Calculated properties

## Y2InBN4 (Cm, monoclinic)
PBE results
mass density: 4.059 g/cm^3
mean nearest-neighbour distance: 1.824 Å
a-axis lattice constant: 12.27 Å
b lattice parameter: 3.844 Å
length of lattice vector c: 7.471 Å
cell angle beta (conventional cell): 123.4 degrees

## GeS (Pnma), on the lattice of GeSe
rVV10 results
hole conductivity effective mass (directional harmonic mean): 3.368 m_0
modulus of rigidity (Hill average): 9.83 GPa
VRH Young's modulus: 23.09 GPa
isotropic Poisson ratio (VRH): 0.174
experiment: unstrained GeS (orthorhombic layered, Pnma): hole mass = 1.59 m_e (along b, 77 K, ARPES)

## dhcp Al (P63/mmc), +3% biaxial strain in the (0001) plane
EAM (force field) results
remark: without LO-TO splitting
highest-frequency Γ mode without LO–TO splitting: 317 cm-1

## LiMnPO4 (P-42_1m, tetragonal)
PBE+U results
remark: not the ground state; doubtful: it includes the strain energy of another functional's geometry
relative energy vs. I-4 ordering: 33.29 meV atom⁻¹

## GeSiN2O (P21)
r2SCAN results
remark: doubtful
hole conductivity effective mass (directional harmonic mean): 1.993 m_0

## Mn3Co2Ni (P4/mmm), -1.6% biaxial strain in the (001) plane
PBE results
average DOS within approximately ±0.2 eV of the Fermi level: 0.789 states/eV per atom
spin polarization around the Fermi energy: 59.38 %
highest spin magnetic moment among all atomic sites: 3.265 Bohr magnetons
E_strained − E_unstrained: 5.419 meV atom⁻¹
mean biaxial stress (tension positive): -4.428 GPa

## ZrCoGe2Si2 (C2, monoclinic)
r2SCAN+rVV10 results
formation energy: 0.00 eV/atom

## Pt4Pd2GeSi2 (Immm, orthorhombic)
PET-OMat-S (machine-learned potential) results
formation energy: -0.61 eV/atom

## Hf2Zr2C3N (R-3m, rhombohedral), -0.5% equibiaxial strain in (0001)
PBEsol results
average DOS within approximately ±0.2 eV of the Fermi level: 0.161 states/eV per atom
E_strained − E_unstrained: 1.142 meV atom⁻¹
mean biaxial stress (tension positive): -2.816 GPa

## In5PAs4 (R3m, rhombohedral)
PET-MAD-S 1.6 (machine-learned potential) results
modulus of rigidity (Hill average): 24.64 GPa
VRH Young's modulus: 64.65 GPa
isotropic Poisson ratio (VRH): 0.312
Vickers hardness predicted by an empirical model: 3.720 GPa
polycrystalline longitudinal sound velocity: 4.088 km s⁻¹
vt (polycrystal): 2.137 km s⁻¹

## TaNbP2 (Imm2, orthorhombic), -3% equibiaxial strain in (010)
PET-MAD-S 1.6 (machine-learned potential) results
volume per atom: 15.3 A^3/atom

## SnSi3 (Fmm2, orthorhombic), +5.4% shear, axes [100] and [001]
PBEsol results
remark: without LO-TO splitting
highest-frequency Γ mode without LO–TO splitting: 470 cm-1